First-principles data

(110)-oriented TaPt surface in #63, film thickness 5.4 Å
functional: PBEsol
surface energy: 2.32 J/m2

(110)-oriented RbAg3Te2 surface in #12, film thickness 4.3 Å
functional: r2SCAN
ionization energy: 4.47 eV

(001)-oriented K2HgTe2 surface in #12, film thickness 8.4 Å
functional: r2SCAN
ionization energy: 4.18 eV

Ba2Ir2Al7In in #10
functional: PBEsol
bulk modulus: 60 GPa

BaCaZn in #107
functional: r²SCAN+SOC
density of states within about 0.2 eV of the Fermi level: 0.980 states/eV per atom
mean Fermi velocity: 3.568 10⁵ m/s

HfPtSi in #62
functional: PET-OMAD-S (machine-learned potential)
volume: 15.8 Å³/atom
experimental value: volume 15.91 Å³/atom (diffraction)

Pd6CoAl2 in #69
functional: PBEsol
net moment: 0.24 μB/atom

(100)-oriented Hg3Zn2Te5 surface in #119, film thickness 8.9 Å
functional: r2SCAN
calculated smallest direct gap: 1.149 eV

Hf2TiGeO8 in #47, Nb_Ti, 1 out of 4
functional: AM05
remark: doubtful: it includes the strain energy of another functional's geometry
substitution energy: 1.51 eV

(11-20)-oriented AuCuSn2 surface in #148, film thickness 3.7 Å
functional: r2SCAN
calculated band gap: 0.00 eV

Ga3AlB3N7 in #160
functional: SevenNet-0 (machine-learned potential)
elastic constant C44: 83.52 GPa
Poisson's ratio (Hill average): 0.373
Vickers hardness (empirical estimate): 10.16 GPa

PdNi3GeSi3 in Pm
functional: PBEsol
density of states within about 0.4 eV of the Fermi level: 0.301 states/eV per atom

K4AsP3H4 in #1
functional: PET-MAD-S 1.6 (machine-learned potential)
volume: 26.2 Å³/atom

copper(II) hexafluorozirconate (CuZrF6) in #12, (001) facet, film thickness 12.4 Å
functional: HSE06
calculated band gap: 4.45 eV

MgAgSn in I4/mmm
functional: HSE06
remark: doubtful: it includes the strain energy of another functional's geometry
energy of formation: -0.08 eV/atom

WInO4 in #65, neutral Va_W, 24-atom cell, chemical potentials of the pure elements
functional: PET-MAD-S 1.6 (machine-learned potential)
defect formation energy: 6.95 eV

K2NiF4-type Sr2VO4
functional: r²SCAN+rVV10
density of states within about 0.4 eV of the Fermi level: 0.262 states/eV per atom
spin polarisation near the Fermi level: 94.20 %
largest spin moment on one atom: 0.851 μB

CeNiSb2 in #129
functional: PBEsol
density of states within about 0.2 eV of the Fermi level: 1.215 states/eV per atom

AuAg4, (10-11) film, about 10 Å thick ({733} on the underlying cubic axes), with Li for the outermost Ag
functional: r2SCAN
density of states within about 0.2 eV of the Fermi level: 0.243 states/eV per atom

PtAgF6 in R-3, neutral F vacancy, 32-atom cell
functional: HSE06
density of states within about 0.4 eV of the Fermi level: 0.496 states/eV per atom

zincblende aluminium arsenide in #216, Sn_Al, 1 out of 27
functional: HSE06
remark: doubtful: the k-mesh, or the interpolation on it, may be too coarse
calculated widest gap near the Fermi level: 2.104 eV
experimental value: undoped AlAs (F-43m): band gap 2.16 eV

(11-20)-oriented BiSF surface in #186, film thickness 6.0 Å
functional: PET-MAD-S 1.6+D3(BJ) (machine-learned potential)
surface energy: 0.61 J/m2

(111)-oriented Co8N surface in #225, film thickness 16.4 Å
functional: HISS
remark: doubtful: the run may have ended in a false, metastable or unconverged electronic or spin state
largest spin moment on one atom: 2.195 μB

MnMo5Ru2C4N4 in P-3m1, far pair
functional: r2SCAN
shortest distance between the two Mn atoms: 5.513 Å